Simulation summary

Formula	Space group	Case	Method	Remark	Result	expt.
double perovskite Cs2NaMoCl6	Fm-3m	-	PBE	-	mean atomic volume 29.7 Å³ per atom	-
PH₂Cl	Pnma	-	r2SCAN+rVV10	-	mean atomic volume 16.6 Å³ per atom	-
CaFeC2	Amm2	-	r²SCAN	-	magnetic moment per atom 0.00 Bohr magnetons per atom	-
cesium barium vanadium fluoride Cs₂Ba₂V₃F₁₂	P3̄m1	-	r2SCAN+U	-	magnetic moment per atom 0.00 Bohr magnetons per atom	-
Li-Ba-Pb compound Li₂BaPb	Pmmn	-	r²SCAN	-	bulk modulus 23 GPa	-
uranium osmium boride UOsB₄	Pbam	-	r²SCAN	the magnetic order is undecided	magnetic moment per atom 0.00 Bohr magnetons per atom	-
L12-ordered Fe₃Pt	-	without spin polarization	PBE	-	formation energy 0.12 eV per atom	-
Na2Ag2O3	C2/m	-	r²SCAN	-	formation energy -0.78 eV per atom	-
CoO(OH)	P2₁/c	-	r2SCAN+rVV10	-	mean atomic volume 6.8 Å³ per atom	CoO(OH) (P63/mmc): volume 7.77 Å³/atom (diffraction)
AgSbSeS	P1̄	-	r2SCAN+rVV10	-	crystal density 5.95 g/cc; cohesive energy (E_coh) 3.18 eV per atom	-
Li-Pt compound LiPt	P6̄m2	compare: elements	PBEsol	-	V_PBEsol 13.46 Å³ per atom; energy of formation ΔEf (GGA-PBEsol) -0.572 eV per atom	volume 13.62 Å³/atom (diffraction)
Ca-Ga-Bi compound Ca₆GaBi₂	P6̄2m	-	r2SCAN+rVV10	-	magnetic moment per atom 0.11 Bohr magnetons per atom	-
vanadium arsenide VAs₂	C2/m	-	r²SCAN	-	mean atomic volume 16.0 Å³ per atom	-
Ta-W-Re-Ni compound Ta₂W₃Re₂Ni₂	I4/mmm	-	r²SCAN	-	mean atomic volume 14.8 Å³ per atom	-
antimonselite (Sb₂Se₃)	-	-	PBE	-	crystal density 5.33 g/cc; E_hull (compound itself excluded from the hull) -43 meV/atom; cohesive energy (E_coh) 2.91 eV per atom	density 5.81 g/cm³ (orthorhombic), cohesive energy 2.82 eV per atom (heats of formation)
cesium calcium cerium iodide Cs₂CaCeI₆	Fm3̄m	-	r2SCAN+U	-	crystal density 4.03 g/cc; E_hull (compound itself excluded from the hull) 67 meV/atom; D(EF) 0.75 per eV per atom	-
IrSbP	P21/c	-	r²SCAN	-	crystal density 10.24 g/cc; E_hull (compound itself excluded from the hull) -11 meV/atom; cohesive energy (E_coh) 4.99 eV per atom	-
BeAlB2	R3m	-	r²SCAN	-	formation energy 0.07 eV per atom	-
cesium lead bromide CsPb₂Br₅	P2₁/c	-	r2SCAN+rVV10	-	crystal density 5.93 g/cc; E_hull (compound itself excluded from the hull) 8 meV/atom; cohesive energy (E_coh) 3.14 eV per atom	-
GdRu₄Si₃B	P4/nmm	-	PBE	-	crystal density 8.63 g/cc; E_hull (compound itself excluded from the hull) 65 meV/atom; cohesive energy (E_coh) 6.27 eV per atom; D(EF) 0.37 per eV per atom	-
nickel iron chloride Ni₂FeCl₇	P1̄	-	r2SCAN+rVV10	-	crystal density 3.35 g/cc; E_hull (compound itself excluded from the hull) 29 meV/atom; cohesive energy (E_coh) 3.50 eV per atom	-
zirconium tantalum osmium silicide Zr₃TaOs₃Si₂	P6̄2m	-	r²SCAN	-	formation energy -0.71 eV per atom	-
rubidium tin oxide Rb₂Sn₂O₃	I2₁3	-	PBE	-	formation energy -1.41 eV per atom	-
K-Mg-Pb compound K₂MgPb	Cmcm	-	r²SCAN	-	calculated minimum direct energy gap 0.33 eV	-
SiS	Pnma	-	rev-vdW-DF2	-	mean atomic volume 18.1 Å³ per atom	-
terbium copper germanide TbCuGe	P6̄m2	-	r²SCAN	4f moments left out	magnetic moment per atom 0.00 Bohr magnetons per atom	-
manganese chromium oxide MnCr₂O₆	P4₂/mnm	transition: Curie	r2SCAN linear response, Monte Carlo	-	TC from linear-response Jij 414 K	-
sodium bismuth oxide Na₅BiO₅	C2/m	-	r²SCAN	-	magnetic moment per atom 0.00 Bohr magnetons per atom	-
YZnAlSi2	P3m1	-	r²SCAN	-	G-modulus 47 GPa; E 119 GPa	-
TlSnI3	Imma	-	r²SCAN	-	mean atomic volume 44.3 Å³ per atom	-
NaY(CO₃)₂	R3̄c	-	r²SCAN	-	magnetic moment per atom 0.00 Bohr magnetons per atom	-
tantalum iron boride TaFeB	P6̄2m	-	r²SCAN	-	formation energy -0.56 eV per atom	-